Task: estimate the WC result for RbBe4As3 [C2/m, no. 12].
Answer: theoretical E_g 0.4 eV

Q: What does PBEsol give for the Li3CuCl4(11-20) surface [R3m, no. 160] (5.7 Å slab)?
A: The theoretical E_g is 2.8 eV.

Task: estimate the HSE12s result for the Pt4Pd3Sb(100) surface [I4/mmm, no. 139] (7.9 Å slab).
Answer: theoretical E_g 0.0 eV

Q: What does HSE06 give for the IrPd2Zn5(100) surface [I4/mmm, no. 139] (7.8 Å slab)?
A: The theoretical E_g is 0.0 eV.

Q: What does mTASK give for ordered AlSiTe0.75Se0.25 [Pm, no. 6]?
A: The theoretical E_g is 2.0 eV.

Q: What does PBEsol give for Ba2AlBiO6 [Fm-3m]?
A: The theoretical E_g is 0.0 eV.

Task: estimate the HSE06 result for ordered Cd0.25Zn0.75O [I-42m, no. 121].
Answer: theoretical E_g 1.9 eV
In experiments on Cd0.25Zn0.75O (alloy, P63mc), the band gap is 2.46 eV (film, near-band-edge luminescence).

Task: estimate the HSE06 result for CdHg2Se3 [Cc, no. 9].
Answer: theoretical E_g 0.4 eV

Task: estimate the HSEsol result for Al3PAs2 [P63mc].
Answer: theoretical E_g 2.3 eV

Task: estimate the HSE06+D3(BJ) result for a two-dimensional structure of MoReS3Te [Pm, no. 6] (3-layer).
Answer: theoretical E_g 0.0 eV

Task: estimate the r2SCAN result for double perovskite Ca2FeOsO6 (remark: doubtful: the run may have ended in a false, metastable or unconverged electronic or spin state).
Answer: theoretical E_g 0.0 eV
When it is measured, the band gap is 1.2 eV.

Q: What does HSE06 give for the CaMgSb2(100) surface [Pmmn, no. 59] (4.4 Å slab)?
A: The theoretical E_g is 0.9 eV.

Task: estimate the MVS result for the Ni3Si4(10-11) surface [R-3m, no. 166] (9.3 Å slab).
Answer: theoretical E_g 0.0 eV

Q: What does PBEsol give for the (100) surface of Hf3NbCN2 [Imm2] (11.1 Å film)?
A: The theoretical E_g is 0.0 eV.

Task: estimate the SOGGA11-X result for ordered Hf0.5Ti0.5PtS4 [P2/m, no. 10].
Answer: theoretical E_g 3.0 eV

Task: estimate the HSE06 result for the (11-20) surface of Zr3N2 [R3m] (8.0 Å film).
Answer: theoretical E_g 0.0 eV

Task: estimate the r²SCAN+D3(BJ) result for VPtSe4 [C2/m, no. 12] (remark: doubtful: the gap is so narrow that the bands may be crossed or inverted).
Answer: theoretical E_g 0.1 eV

Q: What does HISS give for a (010) film of Y2Ni2Sn (about 11 Å thick, with Au for the outermost Ni)?
A: The theoretical E_g is 0.0 eV.

Task: estimate the PBEsol result for the Ti2Al(100) surface [Pnma, no. 62] (10.2 Å slab).
Answer: theoretical E_g 0.0 eV

Q: What does PBEsol+DMFT give for the (0001) surface of Ir2CoAl4 [R-3m] (6.6 Å film)?
A: The theoretical E_g is 0.0 eV.

Task: estimate the PBEsol+DMFT result for NbSn3S8 [P2/m].
Answer: theoretical E_g 0.0 eV

Task: estimate the r2SCAN result for the PbFCl-type YOCl(100) surface (7.7 Å slab).
Answer: theoretical E_g 5.2 eV

Task: estimate the HSE06 result for Hf4GeC2P [P-6m2, no. 187].
Answer: theoretical E_g 0.0 eV

Q: What does HSE06 give for the TiTa8(100) surface [I4/mmm, no. 139] (19.6 Å slab)?
A: The theoretical E_g is 0.0 eV.

Q: What does HSE06 give for MgPb2S2Se [P3m1, no. 156]?
A: The theoretical E_g is 1.0 eV.

Q: What does HSE06 give for the (110) surface of Zr3Pd5 [P4/mmm] (9.7 Å film)?
A: The theoretical E_g is 0.0 eV.

Task: estimate the LDA result for SrTeH2F4 [P-1].
Answer: theoretical E_g 1.7 eV

Task: estimate the r²SCANh result for Cu2C2N2SeS [Pm].
Answer: theoretical E_g 3.0 eV

Q: What does PBEsol give for Cs3Ag2Cl3Br2 [I4/mmm, no. 139]?
A: The theoretical E_g is 1.7 eV.

Task: estimate the HSE06 result for CoPd [P-3m1, no. 164].
Answer: theoretical E_g 0.0 eV
In experiments on Pd0.5Co0.5 (alloy), the band gap is 0 eV (metallic, no gap).

Q: What does rVV10 give for a two-dimensional structure of GeBiTe3 [P21/m, no. 11] (1 monolayer)?
A: The theoretical E_g is 0.0 eV.

Q: What does HSE06 give for the SrIn5(100) surface [Cmmm, no. 65] (9.4 Å slab)?
A: The theoretical E_g is 0.0 eV.